## trizinc divanadate (R-3m), -2% biaxial strain in the (0001) plane
DFT-HSE06 results
theoretical VBM–CBM gap: 4.48 eV
observed: unstrained Zn3V2O8 (Cmce): band gap = 2.96 eV (powder, UV-vis absorption edge with integrating sphere)

## demicheleite-(Br) (bismuth thiobromide), +3.6% biaxial strain in the (010) plane, other dimensions held
HSE06@PBE results
theoretical lowest direct bandgap: 2.861 eV
observed: BiSBr (Pnma): smallest direct gap = 2.25 eV (nanostructure, optical absorption)